## Ga₃P₂As (P3m1)
LDA results
cell volume per atom: 20.4 Å³ per atom

## ThRu₃Si₂ (P6/mmm)
r2SCAN results
cell volume per atom: 16.4 Å³ per atom

## Nd₂Zn₃Tl₃ (Pmmm), (010) biaxial strain, ε = -1.6%
PET-OMat-S (machine-learned potential) results
cell volume per atom: 24.2 Å³ per atom

## thallium bismuth disulfide (R3̄m), uniaxial strain ε = -3.6% along [112̄0]
PBEsol results
cell volume per atom: 25.8 Å³ per atom
measured: unstrained TlBiS2 (R-3m): volume = 26.59 Å³/atom (295 K, diffraction)

## Fe13Co3 (P4/mmm)
PBE results
cell volume per atom: 11.5 Å³ per atom

## PtNi₂ (P2₁/m), NM calculation
LDA results
cell volume per atom: 11.7 Å³ per atom

## α-hexaboron monoxide, uniaxial strain ε = -3% along [0001]
SCAN results
cell volume per atom: 7.1 Å³ per atom
measured: unstrained B6O (R-3m): volume = 7.34 Å³/atom (diffraction)

## Cs₃Ni₂ZnF₉ (P6₃/mmc)
PBE+U results
cell volume per atom: 16.1 Å³ per atom

## V₂TaNbO₈ (Immm), uniaxial strain ε = -0.8% along [001]
PBE results
cell volume per atom: 11.2 Å³ per atom

## vacancy-ordered double perovskite Rb₂SeBr₆
MACE-MPA-0 (machine-learned potential) results
cell volume per atom: 35.9 Å³ per atom

## GeSi₁₁ (Cm)
Tersoff (force field) results
cell volume per atom: 20.2 Å³ per atom

## rhombohedral RbGeI3 (R3m)
r2SCAN results
cell volume per atom: 43.3 Å³ per atom
measured: RbGeI3 (Pm-3m): volume = 43.07 Å³/atom (diffraction)

## W3GaN (Pm-3m), -2.4% uniaxial strain along [001]
PET-OMat-S (machine-learned potential) results
cell volume per atom: 13.8 Å³ per atom

## GeSi2O6 (C2), +0.5% uniaxial strain along [010]
LDA results
cell volume per atom: 12.1 Å³ per atom

## HfNbSiGe (Pmm2)
PBE results
cell volume per atom: 17.5 Å³ per atom

## Ta₂Cr₃NbC₆ (Pmmm), uniaxial strain ε = -0.75% along [010]
PET-OMat-S (machine-learned potential) results
cell volume per atom: 10.2 Å³ per atom

## LaBiS₃ (P3m1)
PBE results
cell volume per atom: 26.5 Å³ per atom

## gamma-CuBr (F-43m)
PET-MAD-S 1.6 (machine-learned potential) results
cell volume per atom: 22.5 Å³ per atom
measured: volume = 23.03 Å³/atom (diffraction)

## Sn₂Ge₃Si₃ (Cm)
GFN1-xTB (tight binding) results
cell volume per atom: 25.0 Å³ per atom

## GaAlN₂ (R3̄m), (0001) biaxial strain, ε = -2%
LDA results
cell volume per atom: 8.4 Å³ per atom

## ZrSe2 (P-3m1)
LDA results
cell volume per atom: 23.7 Å³ per atom

## Pb4C3Ge (P-4m2)
PET-OMAD-S (machine-learned potential) results
cell volume per atom: 21.2 Å³ per atom

## MnBi (P63/mmc)
revTPSS results
cell volume per atom: 22.2 Å³ per atom
measured: volume = 24.50 Å³/atom (diffraction)

## Ag₆AsPO₈ (P23), under 12 GPa
PBE+D3 results
cell volume per atom: 12.9 Å³ per atom

## Ag3PO4 (P-43n)
PBEsol results
cell volume per atom: 13.3 Å³ per atom
measured: volume = 13.68 Å³/atom (diffraction)

## W₃Nb₅ (Cmm2)
r2SCAN results
cell volume per atom: 17.1 Å³ per atom

## Ni₄GeSi₃ (R3)
PBE results
cell volume per atom: 12.0 Å³ per atom

## WMoTe₄ (Pmmn), uniaxial strain ε = +0.75% along [001]
rVV10 results
cell volume per atom: 26.7 Å³ per atom

## SnSi₃O₈ (R3m)
revPBE results
cell volume per atom: 20.3 Å³ per atom

## Sb4SeTe5 (Cm), at 4 GPa
PBEsol+D3 results
cell volume per atom: 27.8 Å³ per atom

## Cd₂SSe (Cm)
Stillinger-Weber (force field) results
cell volume per atom: 26.2 Å³ per atom

## YGaN₂ (P4/mmm)
SevenNet-0 (machine-learned potential) results
cell volume per atom: 12.7 Å³ per atom